Computed values

Crystal & Space group & System & Method & Remark & Result & lab value \\
\hline
CoNi₇B₄ & Amm2 & +1% uniaxial strain along [001] & PBEsol & - & volume 8.5 A^3/atom & - \\
ordered Mo₀.₁₂₅W₀.₈₇₅ & P4/mmm & - & BEEF-vdW & - & computed energy gap 0.00 eV & - \\
LaAlF₆ & Fm3̄m & -2% uniaxial strain along [110] & AM05 & - & volume 17.9 A^3/atom & - \\
brookite (TiO₂) & - & +5.4% shear strain between [001] and [100] & SevenNet-l3i5+D3(BJ) (machine-learned potential) & - & E(ε) − E(0) 9.055 meV atom⁻¹; shear stress σ_s 4.954 GPa & - \\
Nb₂VAu₂ & I4/mmm & - & LDA & - & mean density of states in a window of roughly ±0.2 eV centred on E_F 0.766 states/eV per atom & - \\
MnFe₄Ni₁₅ & P4/mmm & - & PBEsol & - & mean density of states in a window of roughly ±0.4 eV centred on E_F 0.867 states/eV per atom; DOS spin polarization near E_F -43.46 %; largest on-site spin moment 3.234 μ_B & - \\
N & P6₃/mmc & -1% biaxial strain in the (0001) plane & r²SCAN+D3(BJ) & doubtful & directional harmonic mean hole mass ⟨1/m_h*⟩⁻¹ 3.244 m0 & - \\
Sr₂FeAsO₆ & I4/m & spins alternating (110) planes & GW (G0W0 from r²SCAN) & - & k at 589 nm 0.000 & - \\
C₂₄H₁₆S₂ & P2₁ & - & rVV10 & - & volume 10.0 A^3/atom & volume 10.48 Å³/atom (293 K, diffraction) \\
SrPbMgH₆ & P3m1 & - & r²SCAN & - & volume 12.4 A^3/atom & - \\
Ge₂HfSe₂Te₂ & C2/m & - & r²SCAN+rVV10 & - & volume 28.3 A^3/atom & - \\
RhCo3 & P-6m2 & - & PBEsol & - & volume 11.4 A^3/atom & - \\
Zn₂Fe₃Ge & R3̄m & - & WC & - & mean density of states in a window of roughly ±0.2 eV centred on E_F 0.778 states/eV per atom; DOS spin polarization near E_F -56.14 %; largest on-site spin moment 1.967 μ_B & - \\
PdNiInSn & P4mm & on the lattice of PdNiInBi & PBEsol & - & mean density of states in a window of roughly ±0.2 eV centred on E_F 0.406 states/eV per atom; ⟨v_F⟩ 6.488 10⁵ m/s & - \\
Nb2Ga3Si & Fddd & - & SevenNet-0 (machine-learned potential) & - & bulk elastic modulus 173 GPa & - \\
Ta₈Re & I4/mmm & - & PBEsol & - & lowest ω_opt(Γ) (< 0 if imaginary) 87.96 1/cm & - \\
MgHf₃N₄ & Pm3̄m & - & PET-OMat-S (machine-learned potential) & - & bulk elastic modulus 240 GPa & - \\
NbMo₂S₄Se₂ & P3m1 & - & BEEF-vdW & - & volume 21.2 A^3/atom & - \\
Nb2CrMn & Fm-3m & - & r²SCAN & - & volume 14.4 A^3/atom & - \\
CdHg₃Zn₃S₇ & R3m & - & PBEsol & - & onset of the high-absorption region (α ≥ 10/μm) 2.185 eV; reflectance at 589 nm 25.24 %; n at 589 nm 2.948; k at 589 nm 0.432; n at 193 nm 1.995; k at 193 nm 1.796 & - \\
Ca₂ScRuO₆ & C2/m & - & HSE06 & - & enthalpy of formation -2.62 eV/atom & - \\
SnS & Imm2 & -2% uniaxial strain along [001] & rev-vdW-DF2 & - & longest Sn bond length in the first coordination shell 2.908 Å; strain averaged over the two transverse directions 0.634 % & - \\
Mg₂AlBiO₆ & R3 & -0.8% biaxial strain in the (0001) plane & HSE06 & doubtful & directional harmonic mean hole mass ⟨1/m_h*⟩⁻¹ 1.881 m0 & - \\
TaMo₅W₃ & Imm2 & - & r²SCAN & - & mean density of states in a window of roughly ±0.2 eV centred on E_F 0.427 states/eV per atom & - \\
SrMg₂Cu₂ & I4/mmm & - & PBEsol & - & volume 21.5 A^3/atom & - \\
TaRuCo2 & I4/mmm & - & mBEEF & doubtful: it includes the strain energy of another functional's geometry & enthalpy of formation -0.11 eV/atom & - \\
ordered MgSe₀.₁₂₅Te₀.₈₇₅ & Fmm2 & +1.5% biaxial strain in the (100) plane & WC & - & electron effective mass m* 0.17 m0 & - \\
TaSb & P2₁3 & - & PET-OMat-S (machine-learned potential) & - & v_L (polycrystal) 4.068 km/s; transverse acoustic velocity v_T in polycrystalline form 2.020 km/s; θ_D from elastic constants 247.8 K & - \\
PdGeSe₄ & P2/m & - & r²SCAN+D3(BJ) & - & shortest Ge–neighbor distance in the first coordination shell 2.510 Å; longest Ge bond length in the first coordination shell 2.555 Å & - \\
Ruddlesden–Popper Sr₃V₂O₇ & - & +2.4% uniaxial strain along [100] & CHGNet 0.3.0 (machine-learned potential) & - & volume 13.1 A^3/atom & - \\
Pt₃Fe₃Cu₂ & Cmmm & - & TM & - & mean density of states in a window of roughly ±0.2 eV centred on E_F 0.620 states/eV per atom; DOS spin polarization near E_F -59.34 %; largest on-site spin moment 3.069 μ_B & - \\
MgGeN₂ & R3̄m & - & HSE06 & - & a-axis lattice constant 2.950 Å; c lattice constant 14.86 Å; crystallographic density D_x 5.560 g/cm^3; mean distance to the closest neighbouring atom 2.067 Å; shortest Ge–neighbor distance in the first coordination shell 2.026 Å; longest Ge bond length in the first coordination shell 2.026 Å & MgGeN2 (Pna21): density 4.41 g/cm³ (X-ray density, X-ray powder diffraction) \\